DFT (PBE) run on hieratite (K₂SiF₆), +1.6% uniaxial strain along [001], other dimensions held finished: computed band gap = 7.10 eV; vs observed: unstrained K2SiF6 (Fm-3m): optical gap = 9.6 eV (powder, 7.3 K, exciton peak in synchrotron VUV luminescence excitation spectrum)
r²SCAN+rVV10 run on Ti₂CN (P-3m1), +2.25% uniaxial strain along [0001] finished: computed band gap = 0.00 eV
DFT (PBE) run on Ti₃ZrO₈ (C222), +1.2% shear strain between [100] and [010] (remark: doubtful: the cells may differ in a second way, such as a distortion that only some of them made, so their differences needn't come from the stated change) finished: computed band gap = 2.30 eV
DFT (PBEsol) run on PtCu4 (R-3m) finished: computed band gap = 0.00 eV